DFT results

Li2C6Te in P-3m1 by HSE → theoretical band gap E_g 0.00 eV
BaLaCuSe3 in Cmcm by HSE → magnetic moment 0.00 Bohr magnetons per atom
Ti2CuBe3 in R-3m by r²SCAN → bulk elastic modulus 135 GPa
RbLiZrF6 in Immm by r²SCAN → magnetic moment 0.00 Bohr magnetons per atom
ZnMn3Te4 in I-42m by r2SCAN+rVV10 → formation energy -0.53 eV per atom
YbBrF in P4/nmm by r²SCAN → r2SCAN electronic dielectric constant 4.09
Y2Sc3O7 in C2/m by GGA-PBE → volumetric mass density 4.88 g cm⁻³, energy of cohesion 6.98 eV per atom, density of states at the Fermi level 0.11 per eV per atom
NaW2O6 in Fm-3m by r²SCAN → magnetic moment 0.00 Bohr magnetons per atom
LiY5Mo2O12 in Cm by a test of r2SCAN+U's magnetic order (no splitting calculated) → HSE06 mean altermagnetic band splitting 0.000 eV
Sr4FeO5 in Pmmn by r2SCAN+U → formation energy -2.71 eV per atom
RbPdAuCl4 in P21/m by r²SCAN → volume 30.4 Å³/atom
V2Al in I4/mmm by r²SCAN → magnetic moment 0.00 Bohr magnetons per atom
Cs2Tl4SbF9 in P1 by HSE → theoretical E_g^dir 4.41 eV
Hf2AsI2 in R-3m by GGA-PBE → formation energy -0.83 eV per atom
RbHg in P63/mmc by r²SCAN → formation energy -0.20 eV per atom
BiMnVO5 in P-1 by r2SCAN+U → theoretical band gap E_g 2.14 eV [experimental value: band gap = 1.8 eV (powder, diffuse reflectance)]
ordered InAs0.25P0.75 in I-42m, gap: G0W0, wavelength: 589, thickness: 500 by r2SCAN with independent particles and G0W0's gap, at long wavelengths → long-wavelength refractive index (IPA) 3.12, static birefringence Δn (IPA) 0.000
Ba2YCu3O8 in P4/mmm by r²SCAN → volume 12.3 Å³/atom
CsCuO2 in Cmcm by GGA-PBE → volumetric mass density 4.14 g cm⁻³, E_compound − E_competing phases -139 meV atom⁻¹, energy of cohesion 3.62 eV per atom
orthorhombic FeGaO3 in Pna21 by r2SCAN+U → magnetic moment 0.00 Bohr magnetons per atom [experimental value: saturation moment per atom = 0.09 μB (orthorhombic Pc2_1n, ceramic, 5 K, vibrating sample magnetometry)]
MgZnFe4O8 in R3m by r2SCAN+U → volume 10.6 Å³/atom
OsBeB3 in R3m by GGA-PBE → volume 8.6 Å³/atom
Ti2Co4GeAs in P4/mmm by r²SCAN → maximum on-site magnetic moment 1.31 μB, saturation magnetisation μ_0M_s 0.59 T, abs(P(E_F)) 99 %, lowest energy among non-FM spin configurations, referenced to FM 137 meV per magnetic atom
NaCrF4 in Fdd2 by r2SCAN+U → formation energy -3.03 eV per atom
LiSrLaH6 in I4mm by r2SCANh → theoretical band gap E_g 2.69 eV
LiBF4 in P3121 by GGA-PBE → volume 13.8 Å³/atom [experimental value: volume = 12.67 Å³/atom (200 K, diffraction)]
Ru5Be3 in I4/mcm by LDA → volumetric mass density 10.03 g cm⁻³, density of states at the Fermi level 1.30 per eV per atom
K6Cu2O5 in C2/m by r²SCAN (remark: the magnetic order is undecided) → magnetic moment 0.00 Bohr magnetons per atom
CaY2HfO6 in R3 by HSE → theoretical band gap E_g 6.29 eV
Na4FeO2F3 in C2/m, transition: Curie by r2SCAN+U fit to orders → Curie-Weiss temperature from energy mapping 27 K
Tl4HgSe3 in Ibam by r2SCAN+rVV10 → volume 28.6 Å³/atom
FeOF in P21/c by r2SCAN+U → magnetic moment 0.00 Bohr magnetons per atom